DFT results

According to optB86b-vdW, PtSSe in P3m1 has a DOS within ~0.4 eV of EF of 0.237 states/eV per atom.

At the rSCAN level, AlGaB2Sb4 in Amm2 (remark: doubtful: the gap is so narrow that the bands may be crossed or inverted) shows a theoretical smallest direct gap of 0.106 eV.

At the SevenNet-0 (machine-learned potential) level, Al2ZnW in I-4m2 shows an enthalpy of formation of -0.1 eV/atom.

At the r2SCAN level, NiCu2SiSe4 in Fmm2 shows a DOS within ~0.4 eV of EF of 0.454 states/eV per atom and a maximum atom-resolved spin moment of 0.949 Bohr magnetons.

Experiment gives SnSe2 (P-3m1) a volume of 25.74 Å³/atom (diffraction). According to LDA, tin(IV) selenide (SnSe2) in R-3m has a cell volume per atom of 25 Å^3/atom.

At the PBEsol level, Th2NAsO in P3m1 (+1% biaxial strain parallel to (0001)) shows a cell volume per atom of 20 Å^3/atom.

In experiments on In (I4/mmm), the plasma energy is 10.9 eV (unrestricted Drude plus two-Lorentz fit). According to r2SCAN, In in Im-3m has a DOS within ~0.4 eV of EF of 0.445 states/eV per atom, a Drude plasma energy ħω_p averaged over directions of 10.77 eV and a ρ × λ (directional average) of 6.994 10⁻¹⁶ Ω m².

According to HSE06, Pd2ZrMg in P4/mmm (remark: doubtful: it includes the strain energy of another functional's geometry) has an enthalpy of formation of -0.8 eV/atom.

According to LDA, Co5Ti in Cmmm has a total magnetic moment per atom of 0.9 μ_B/atom.

At the MACE-MPA-0 (machine-learned potential) level, PtMo3NbTa3 in Pmmm shows a S-wave velocity of the polycrystalline material of 2.543 km s⁻¹ and an elastic Debye temperature θD of 331.8 K.

According to MACE-MPA-0 (machine-learned potential), IrZrGe in P-6m2 (remark: without LO-TO splitting) has an ω_max(Γ) of 215 cm-1.

At the PBEsol level, Rh3W in I4/mmm (pressure: 5 GPa) (remark: without LO-TO splitting) shows an ω_max(Γ) of 213 cm-1.

At the r2SCAN level, AgCuZn2 in Pmmn shows a DOS within ~0.4 eV of EF of 0.277 states/eV per atom.

According to PBEsol, AlScBiLaO6 in R3 has a cell volume per atom of 12 Å^3/atom.

At the PET-OMat-S (machine-learned potential) level, GaAlNi in Amm2 (in the unit cell of NiZnGa) shows a lowest optical phonon frequency at Γ (imaginary shown as negative) of 81.29 cm-1.

At the PBEsol level, Zr2N2O in I4/mmm shows a bulk modulus K of 156 GPa.

When SbF3 (Ama2) is measured, the optical gap is 4.3 eV (UV-vis-NIR absorption edge). At the r2SCAN+D3(BJ) level, SbF3 in Ama2 shows a theoretical VBM–CBM gap of 5.1 eV.

At the LDA level, W2NbTa in Fm-3m shows a DOS within ~0.2 eV of EF of 0.582 states/eV per atom and an average Fermi velocity of 8.074 10⁵ m/s.

At the LDA level, Ni2CoFe in P4/mmm shows a cell volume per atom of 10 Å^3/atom.

At the OFR2 level, Ag3YMg2 in P4/mmm shows a cell volume per atom of 19 Å^3/atom.

At the PBEsol level, RuV2 in P-3m1 shows an enthalpy of formation of -0.3 eV/atom.

According to HSE06, YLiTe2 in I4_1/amd (remark: without LO-TO splitting) has an ω_max(Γ) of 164 cm-1.

As measured, AlN (phase not stated) has a band gap of 6.28 eV (5 K, direct, optical absorption). At the optPBE-vdW level, aluminum nitride (AlN) in P4_2/mnm shows a theoretical VBM–CBM gap of 3.9 eV.

At the r2SCAN level, Mg2Zn2SnSiO8 in C2/m (remark: doubtful) shows a harmonic average of the effective mass of holes over crystal directions of 1.546 m_e.